{"formula": "Cs2KRbAg2P2", "sg": "Pm", "xc": "AM05", "volume [A^3/atom]": 32.2}
{"formula": "AuGeAs2", "sg": "C2/m", "xc": "HSE06", "volume [A^3/atom]": 20.2}
{"formula": "PtNiCuAl3", "sg": "P4mm", "xc": "r2SCAN+rVV10", "volume [A^3/atom]": 12.9}
{"formula": "Ti2MoNi", "sg": "Fm-3m", "xc": "AM05", "volume [A^3/atom]": 14.0}
{"formula": "YNbO4", "sg": "P2/c", "xc": "r2SCAN", "volume [A^3/atom]": 12.2, "experiment": "YNbO4 (C2/c): volume 12.36 Å³/atom (diffraction)"}
{"formula": "BaMgAg", "sg": "P4/nmm", "xc": "HISS", "volume [A^3/atom]": 33.2}
{"formula": "CdZnSn2Sb4", "sg": "I-4", "case": "at 4.5 GPa", "xc": "PBEsol", "volume [A^3/atom]": 30.0}
{"formula": "Rb2K3AgO2Te", "sg": "Pmm2", "xc": "r2SCAN", "volume [A^3/atom]": 31.6}
{"formula": "Li2GeSe2Te", "sg": "Imm2", "xc": "HSE06", "volume [A^3/atom]": 25.8}
{"formula": "tetragonal zircon BiVO4", "sg": "I41/amd", "xc": "PBEsol", "volume [A^3/atom]": 14.2, "experiment": "volume 14.63 Å³/atom (diffraction)"}
{"formula": "CsRbLi2Te2", "sg": "P4mm", "xc": "r2SCAN+D3(BJ)-ATM", "volume [A^3/atom]": 33.4}
{"formula": "Zn2HgBiI3", "sg": "Pm", "xc": "LDA", "volume [A^3/atom]": 36.6}
{"formula": "Zr3Rh6Fe2Co", "sg": "C2/m", "xc": "PET-OMat-S (machine-learned potential)", "remark": "not the ground state", "volume [A^3/atom]": 15.1}
{"formula": "Ba4BiAsO8", "sg": "Cmmm", "xc": "r2SCAN", "volume [A^3/atom]": 16.7}
{"formula": "GeSi3C6", "sg": "Cm", "case": "at 10 GPa", "xc": "HSE06", "volume [A^3/atom]": 9.3}
{"formula": "CsBrF6", "sg": "R-3m", "xc": "SevenNet-0 (machine-learned potential)", "volume [A^3/atom]": 21.6, "experiment": "CsBrF6 (R-3): volume 17.48 Å³/atom (diffraction)"}